Simulation summary

Within DFT (LDA), TiO₂ (rutile) ((110) film strained 25% of the way to the lattice of RuO2, space group Cmmm) (remark: not checked against measurements) is found to have a calculated bandgap energy of 1.8 eV.

HfO₂:La,Ta (6.25 and 6.25 cat%, respectively) in the monoclinic P21/c phase (zero stress, one Hf₂₈La₂Ta₂O₆₄ special quasirandom structure (SQS)) was studied in DFT-PBEsol (remark: not checked against measurements), where its calculated bandgap energy (counting any defect levels) equals 3.6 eV.

Ruddlesden-Popper Sr4Ti3O10 ((001) film at -0.5% biaxial strain, space group Cmce) was studied in HSE06 on r2SCAN+rVV10 geometries (remark: not checked against measurements), where its calculated bandgap energy equals 3.5 eV.

Lu-doped tetragonal (P42/nmc) ZrO₂ with Lu on 18.8% of cation sites and compensating vacancies on 4.69% of O sites (zero stress, one Zr₂₆Lu₆O₆₁ special quasirandom structure (SQS)) was studied in DFT-HSE06 (remark: not checked against measurements; the tetragonal cell is distorted, and is tetragonal only on average; nearer to cubic than to tetragonal), where its calculated bandgap energy (counting any defect levels) equals 5.5 eV.

Within HSE06 on r2SCAN+rVV10 geometries, polar orthorhombic HfO₂ (space group 29) with a cation-site Sn fraction of 12.5% (stress-free, one Hf₂₈Sn₄O₆₄ SQS, most favourable unconstrained ferroelectric reversal path identified in a cell of 32 f.u.) (remark: the saddle is unconfirmed) is found to have a calculated bandgap energy (at the transition state) of 6.0 eV.

Within DFT-r2SCAN, tetragonal P42/nmc ZrO₂ with Si substituting 18.8% of the cations (zero stress, one Zr₂₆Si₆O₆₄ special quasirandom structure (SQS)) (remark: not checked against measurements; the tetragonal cell is distorted, and is tetragonal only on average) is found to have a calculated bandgap energy (counting any defect levels) of 4.2 eV.

tetragonal (P42/nmc) HfO₂ with Si on 6.25% of the cation sites, the dopants occupying adjacent cation planes in turn, normal to the c axis of the polar phase (Hf₃₀Si₂O₆₄ periodic cell, no epitaxial constraint, relaxed lattice) was studied in DFT-PBEsol (remark: not checked against measurements; the tetragonal cell is distorted, and is tetragonal only on average), where its calculated bandgap energy (counting any defect levels) equals 4.4 eV.

a parallel heterobilayer of PtSe₂ on ZrS₂ with AbC BcA stacking (site order bottom to top, uppercase = anion, coherently strained layers) was studied in optB86b-vdW (remark: not checked against measurements), where its calculated bandgap energy equals 0.4 eV.

zinc blende AlN with La on 16.7% of the cation sites (stress-free, one quasi-random Al40La8N48 cell) was studied in DFT (LDA) (remark: the same calculation in HSE06 missed its lab check), where its calculated bandgap energy (counting any defect levels) equals 2.3 eV.

Within rev-vdW-DF2 with spin-orbit coupling, an 8-layer stack of MoSe2 in AbA BcB CaC AbA BcB CaC AbA BcB stacking (sites lettered from the bottom, anions in capitals) (remark: not checked against measurements) is found to have a calculated bandgap energy of 0.7 eV.

Within DFT-r2SCAN, non-polar orthorhombic (Pbcn) HfO2 with N on 6.25% of the anion sites and compensating vacancies on 3.12% of the O sites (Hf₃₂O₅₈N₄ periodic cell, no epitaxial constraint, relaxed lattice) (remark: not checked against measurements) is found to have a calculated bandgap energy (counting any defect levels) of 3.5 eV.

Within DFT-PBEsol, rock salt Al0.67Sc0.33N with Mg on 8.33% of the cation sites and Hf on 8.33% of the cation sites (stress-free, one quasi-random Al24Sc16Hf4Mg4N48 cell) (remark: the same calculation in HSE06 missed its lab check) is found to have a calculated bandgap energy (counting any defect levels) of 0.8 eV.

polar orthorhombic (Pca21) HfO2 with Al on 6.25% of the cation sites and Nb on 6.25% of the cation sites ((001) film at -2% biaxial strain, one quasi-random Hf28Al2Nb2O64 cell) was studied in HSE06 on r2SCAN+rVV10 geometries (remark: not checked against measurements), where its calculated bandgap energy (counting any defect levels) equals 4.7 eV.

Within DFT-r2SCAN, wurtzite GaN with La on 33.3% of the cation sites ((0001) film at -3% biaxial strain, one quasi-random Ga32La16N48 cell) (remark: the same calculation in HSE06 missed its lab check) is found to have a calculated bandgap energy (counting any defect levels) of 1.6 eV.

Within HSE06 on r2SCAN+rVV10 geometries, Ni-doped antipolar orthorhombic Pbca ZrO₂ with 9.38% Ni on the cation sites and 4.69% charge-compensating O vacancies on the O sites (zero stress, one Zr₂₉Ni₃O₆₁ special quasirandom structure (SQS)) (remark: not checked against measurements) is found to have a calculated bandgap energy (counting any defect levels) of 4.1 eV.

Experiment gives SnCaO3 (Pnma) an optical gap of 4.44 eV (at an unstated temperature). perovskite SnCaO₃ was studied in DD-PBE0 on r2SCAN+rVV10 geometries, where its calculated bandgap energy equals 4.8 eV.

Within HSE06 on r2SCAN+rVV10 geometries, bismuth-doped ZrO₂, monoclinic P21/c polymorph, 6.25% cation-site substitution, 1.56% of O sites vacant as compensation (zero stress, one Zr₃₀Bi₂O₆₃ special quasirandom structure (SQS)) (remark: not checked against measurements) is found to have a calculated bandgap energy (counting any defect levels) of 3.5 eV.

zinc blende AlN with Ca on 16.7% of the cation sites and V on 8.33% of the cation sites (stress-free, one quasi-random Al36Ca8V4N48 cell) was studied in DFT-PBEsol (remark: the same calculation in HSE06 missed its lab check; a structure has almost no gap, so the k-mesh may be too coarse), where its calculated bandgap energy (counting any defect levels) equals 0.0 eV.

wurtzite GaN with La on 8.33% of the cation sites ((0001) film at -2% biaxial strain, one quasi-random Ga44La4N48 cell, lowest unconstrained path found for polarization reversal in 48 formula units) was studied in HSE06 on r2SCAN+rVV10 geometries, where its calculated bandgap energy (at the transition state) equals 2.8 eV.

Within r2SCAN+rVV10, Ca-doped antipolar orthorhombic Pbca Hf₀.₅Zr₀.₅O₂ with 3.12% Ca on the cation sites and 1.56% charge-compensating O vacancies on the O sites (+2% biaxial strain relative to the polar phase's (001) plane, lowest-energy orientation for this phase, one Zr₁₆Hf₁₅CaO₆₃ SQS cell) (remark: not checked against measurements) is found to have a calculated bandgap energy (counting any defect levels) of 4.4 eV.

an antiparallel bilayer of WSi2N4 on MoSi2N4 in AbBcBbA CbBaBbC stacking (site order bottom to top, uppercase = anion, coherently strained layers) was studied in r2SCAN+rVV10 (remark: not checked against measurements), where its calculated bandgap energy equals 1.7 eV.

Within HSE06 on r2SCAN+rVV10 geometries, tetragonal (P42/nmc) ZrO₂ co-doped with La on 3.12% and Ga on 3.12% of the cation sites, with compensating vacancies on 1.56% of the O sites (zero stress, one Zr₃₀LaGaO₆₃ special quasirandom structure (SQS)) (remark: not checked against measurements) is found to have a calculated bandgap energy (counting any defect levels) of 5.6 eV.

antipolar Pbca-HfO₂ with 1.56% O-site vacancies that are not charge-compensated (Hf₃₂O₆₃ periodic cell, no epitaxial constraint, relaxed lattice) was studied in r2SCAN+rVV10 (remark: not checked against measurements), where its calculated bandgap energy (counting any defect levels) equals 2.1 eV.

polar o-ZrO₂ with 12.5% of the cations replaced by In and 3.12% of the O sites left vacant as compensation (zero stress, single Zr₂₈In₄O₆₂ SQS, homogeneous polarization switching via the tetragonal phase) was studied in HSE06 on r2SCAN+rVV10 geometries, where its calculated bandgap energy (at the transition state) equals 5.3 eV.

Within DFT (LDA), Yb-doped tetragonal (P42/nmc) HfO₂ with Yb on 6.25% of cation sites and compensating vacancies on 1.56% of O sites (zero stress, one Hf₃₀Yb₂O₆₃ special quasirandom structure (SQS)) (remark: not checked against measurements; 4f levels left out) is found to have a calculated bandgap energy (counting any defect levels) of 4.3 eV.

Within DFT-r2SCAN, wurtzite-structure AlN with 16.7% of its cation sites occupied by B ((0001) film, in-plane biaxial strain +3%, a single quasi-random Al₄₀B₈N₄₈ configuration) (remark: the same calculation in HSE06 missed its lab check) is found to have a calculated bandgap energy (counting any defect levels) of 3.8 eV.

Within DFT (LDA), wurtzite Al₀.₇₅Sc₀.₂₅N co-doped with 4.17% C and 4.17% O on the anion sublattice (zero stress, one Al₃₆Sc₁₂C₂N₄₄O₂ special quasirandom structure (SQS)) (remark: the same calculation in HSE06 missed its lab check) is found to have a calculated bandgap energy (counting any defect levels) of 2.5 eV.

wurtzite-structure Al₀.₇₅Sc₀.₂₅N with 16.7% of its cation sites occupied by La ((0001)-oriented film at 0% biaxial strain, single Al₂₈Sc₁₂La₈N₄₈ special quasirandom structure, lowest unconstrained polarization-switching path found for 48 formula units) was studied in HSE06 on r2SCAN+rVV10 geometries, where its calculated bandgap energy (at the transition state) equals 3.2 eV.

Within DD-PBE0 on r2SCAN+rVV10 geometries, Pb-substituted Ruddlesden-Popper Sr₂TiO₄ (1 Pb on Sr sites per 4 f.u.) (stress-free, space group Cm) (remark: not checked against measurements) is found to have a calculated bandgap energy of 2.5 eV.

Within DFT-HSE06, polar orthorhombic (Pca21) HfO2 with Y on 12.5% of the cation sites and compensating vacancies on 3.12% of the O sites, with the dopants clustered on neighbouring sites (stress-free, Hf28Y4O62 cell) (remark: not checked against measurements) is found to have a calculated bandgap energy (counting any defect levels) of 5.6 eV.

wurtzite GaN with Sc on 29.2% of the cation sites (stress-free, one quasi-random Ga34Sc14N48 cell) was studied in DFT-HSE06 (remark: this method missed its lab check), where its calculated bandgap energy (counting any defect levels) equals 3.7 eV.

magnesium- and tantalum-doped TiO₂ anatase (2 Mg and 4 Ta in place of titanium in 12 formula units) (lowest-energy configuration found, relaxed to zero stress, space group P1̄) was studied in DFT-PBEsol (remark: not checked against measurements), where its calculated bandgap energy equals 2.6 eV.